Simulation summary

With DFT-r2SCAN, we obtain for BaCuF7La (#1) (remark: the magnetic order is undecided) a magnetic moment of 0.00 μB per atom.

Calculations on Li3SbTe4Ti3 (#160) with DFT-r2SCAN yield a density of 5.12 g/cm³, an energy above competing phases of 99 meV/atom, a cohesive energy of 3.61 eV/atom and a states at Fermi level of 0.32 per eV per atom.

Calculations on CuHfF2 (P2/c) with DFT-r2SCAN (remark: the magnetic order is undecided) yield a magnetic moment of 0.02 μB per atom.

Calculations on Cu2O6SeSi (#2) with HSE06+D3 yield a calculated band gap of 3.47 eV.

With DFT-HSE06, we obtain for O2Si (#3) a calculated least direct gap of 7.67 eV. When O2Si (P42/mnm) is measured, the optical gap is 8.75 eV (single crystal, 290 K, optical absorption threshold).

Calculations on orthorhombic Ca2Si with DFT-r2SCAN yield a shear modulus of 24 GPa and a Young's modulus of 60 GPa.

With r2SCAN+rVV10, we obtain for Cd3Hg2S4Se (#119) a shear modulus of 14 GPa and a Young's modulus of 38 GPa.

Calculations on Cu3O3Sc (#193) with DFT-r2SCAN yield a density of 5.78 g/cm³, an energy above competing phases of 257 meV/atom and a cohesive energy of 4.91 eV/atom.